DFT results

At the r2SCAN+D3(BJ) level, Sr2PdAg (R3m) shows an average volume per atom of 34 Å³/atom. At the DFT-r2SCAN level, CoPdSn2 (P-3m1) shows an average volume per atom of 18 Å³/atom. According to DFT-r2SCAN, beta-MoB (Cmcm) (+1.2% biaxial strain in the (100) plane) has an average volume per atom of 10 Å³/atom. In the lab, unstrained MoB (I41/amd) shows a volume of 10.23 Å³/atom (diffraction). At the DFT-r2SCAN level, Ta6IrPd (I4/mmm) shows an average volume per atom of 17 Å³/atom. At the DFT-PBEsol level, InSbTe3 (P21/m) shows an average volume per atom of 33 Å³/atom. According to DFT (LDA), Hf2Ti2CN3 (Pmmm) has an average volume per atom of 10 Å³/atom. According to SevenNet-0 (machine-learned potential), Hf2Ti3N4 (P-3m1) has an average volume per atom of 11 Å³/atom. At the DFT-PBEsol level, AlB4As5 (R3m) shows an average volume per atom of 15 Å³/atom. According to PET-OMAD-S (machine-learned potential), Cd4AsP7 (P2) has an average volume per atom of 22 Å³/atom. At the DFT-HSE06 level, Rb2CN2 (C2/m) shows an average volume per atom of 21 Å³/atom. According to vdW-DF-cx, SrCu (Cmcm) has an average volume per atom of 27 Å³/atom. At the DFT-r2SCAN level, A15 Mo3Ge shows an average volume per atom of 15 Å³/atom.